ordered Ge<sub>1.5</sub>Si<sub>1.5</sub>N<sub>4</sub> (space group Imm2, No. 44) | DFT (PBEsol) (remark: doubtful: it includes the strain energy of another functional's geometry) | formation energy per atom -0.63 eV per atom
CoMnV<sub>2</sub>Sb<sub>2</sub> (space group R3m, No. 160) | DFT (PBE) | average volume per atom 16.4 Å3/atom
In9AlGa2As12 (space group Cm) | MACE-MPA-0 (machine-learned potential) | formation energy per atom -0.26 eV per atom
trigonal Te, (0001)-oriented surface, 11.9-Å-thick slab | MS2 | E<sub>vac</sub> − E<sub>CBM</sub> 5.40 eV; vs measured: Te (P3121): electron affinity 4.6 eV
NaYS2 (space group R-3m) | DFT (PBEsol) | average electronic part of the relative permittivity 5.391 | directionally averaged long-wavelength refractive index 2.322 | linear birefringence (e-ray index minus o-ray index) -0.312
GaScMgO<sub>4</sub> (space group R3m, No. 160), Mg<sub>Ga</sub> (q = 0), 28-atom supercell | r2SCAN meta-GGA | computed widest gap in the density of states around E<sub>F</sub> 3.727 eV | computed HOMO-LUMO gap 0.000 eV
AgCuIn4 (space group I422), Li substituting for Cu, 1 in 4 | DFT (PBEsol) | D(E) averaged from about 0.4 eV below to about 0.4 eV above E<sub>F</sub> 0.372 states/eV per atom
AlCuPt (space group Ima2, No. 46), (0 1 0)-oriented surface, 13.1-Å-thick slab | RPBE | D(E) averaged from about 0.2 eV below to about 0.2 eV above E<sub>F</sub> 0.317 states/eV per atom
K3RbNa4Te4 (space group P-43m) | DFT (PBEsol) | bulk modulus B 17 GPa
beta-Si<sub>3</sub>N<sub>4</sub> (space group P6<sub>3</sub>/m, No. 176), Al<sub>Si</sub>, x_Al = 16.7% | mBJ | highest spin moment of any atom 0.331 Bohr magnetons
NiCo<sub>2</sub>Si<sub>6</sub> (space group P-3m1, No. 164) | PW91 | D(E) averaged from about 0.4 eV below to about 0.4 eV above E<sub>F</sub> 0.226 states/eV per atom
zinc-blende InP, Va<sub>P</sub> (q = 0), P-rich limit, 32-atom supercell | DFT (PBE) | formation energy 2.66 eV
CrAuO<sub>2</sub> (space group R-3m, No. 166), Cr<sub>Au</sub> (q = 0), 28-atom supercell | revPBE | total spin moment m<sub>s</sub> of the cell 26 Bohr magnetons | highest spin moment of any atom 3.536 Bohr magnetons
wurtzite GaN (space group P63mc), neutral Ga vacancy, 36-atom cell, N-rich | DFT (PBE) | formation energy 6.00 eV
ordered Hf<sub>0.5</sub>Zr<sub>0.5</sub>O<sub>2</sub> (space group P2<sub>1</sub>/m, No. 11), (0 1 0)-oriented surface, 7.2-Å-thick slab | DFT (PBE) | valence band maximum below the vacuum level 5.95 eV
Ga<sub>3</sub>In<sub>3</sub>Se<sub>5</sub>Te (space group Cm, No. 8), 2D sheet, 1 ML | r2SCAN+D3(BJ) (remark: doubtful) | E<sub>vac</sub> − E<sub>CBM</sub> 3.83 eV
Al<sub>2</sub>O<sub>3</sub> (space group R3m, No. 160), Ge<sub>Al</sub> (5-fold site), 1 in every 14 substituted | DFT (PBE) | computed widest gap in the density of states around E<sub>F</sub> 2.615 eV | computed HOMO-LUMO gap 0.000 eV; vs measured: undoped Al2O3 (hR10, R-3c): band gap 8.7 eV (ceramic, >99% purity)
Cu<sub>3</sub>Ba<sub>2</sub>LuO<sub>6</sub> (space group P4/mmm, No. 123) | DFT (PBEsol) | computed electronic band gap 0.00 eV
SnSi2 (space group P-3m1), P substituting for Si (next to 1 Si and 3 Sn), 1 in 16 | DFT-LDA (remark: doubtful) | substitution energy E<sub>sub</sub> -0.05 eV
MoTe2 (space group P21/m) | PBE+D3(BJ) | mean layer spacing 6.621 Å
W2S3Te (space group Pmn21), sheet, 3 layers | PBE+D3(BJ) (remark: doubtful: the gap is so narrow that the bands may be crossed or inverted) | computed smallest valence-to-conduction band gap at the same k-point 0.131 eV
GaAlAs2 (space group Cm), (010) surface, 6.0 Å film | HSE06@PBE | valence band maximum below the vacuum level 5.55 eV
Cu<sub>2</sub>NiPt (space group Cm, No. 8), (0 1 0)-oriented surface, 6.6-Å-thick slab | BLYP | computed electronic band gap 0.00 eV
Cs2TeI6 (space group Fm-3m), (111) surface, 20.1 Å film | DFT-LDA | valence band maximum below the vacuum level 5.89 eV
B1 HfC, (0 0 1)-oriented surface, 13.9-Å-thick slab | PW91 (remark: doubtful: it includes the strain energy of another functional's geometry) | surface energy γ 1.70 J/m²; vs measured: HfC (phase not stated): mean surface energy 2.13 J/m² (1723 K, multiphase equilibrium)
K2WCl6 (space group Fm-3m) | DFT (PBE) | formation energy per atom -1.34 eV per atom; vs measured: formation enthalpy -1380 kJ/mol (single crystal, 298 K)
ordered Ge<sub>0.6</sub>Si<sub>0.4</sub> (space group R-3m, No. 166), Ge<sub>Si</sub> (q = 0) (next to 4 Ge), Ge-rich limit, 30-atom supercell | DFT (PBE) (remark: doubtful: it includes the strain energy of another functional's geometry) | formation energy 0.08 eV
In2GaAs2Sb (space group Imm2), (010) surface, 13.1 Å film | DFT (PBE) | surface energy γ 0.46 J/m²
SnSi5C6 (space group P3m1), neutral Sn-on-Si antisite (site 4 of 5), 48-atom cell | DFT (PBE) | average nearest-neighbor outward relaxation at the defect site 0.177 Å | largest host-atom relaxation distance 0.212 Å
Al<sub>2</sub>In<sub>2</sub>As<sub>3</sub>P (space group Fmm2, No. 42), Va<sub>As</sub> (q = 0) (site 2 of 2), 40-atom simulation cell, with respect to the elemental phases | r2SCAN+D3(BJ)-ATM (remark: doubtful: it includes the strain energy of another functional's geometry) | formation energy 3.84 eV
ordered W<sub>0.5</sub>Mo<sub>0.5</sub>S<sub>2</sub> (space group Pmma, No. 51), 2D sheet, 3-layer stack | PBE0@PBE | computed electronic band gap 2.21 eV; vs measured: W0.5Mo0.5S2 (alloy, P63/mmc): optical gap 1.87 eV (1 layer, reflectance contrast at room temperature)
WReO6 (space group P4/mmm), neutral W vacancy, 32-atom cell | DFT (PBE) (remark: doubtful) | D(E) averaged from about 0.4 eV below to about 0.4 eV above E<sub>F</sub> 0.366 states/eV per atom